Calculated properties

crystal & symmetry & system & theory & V/N [A^3/atom] & observed \\
\hline
O2Si & P41212, No. 92 & at 4 GPa & PBE & 12.5 & O2Si (P41212) at ambient pressure: volume = 14.11 Å³/atom (10 K, diffraction) \\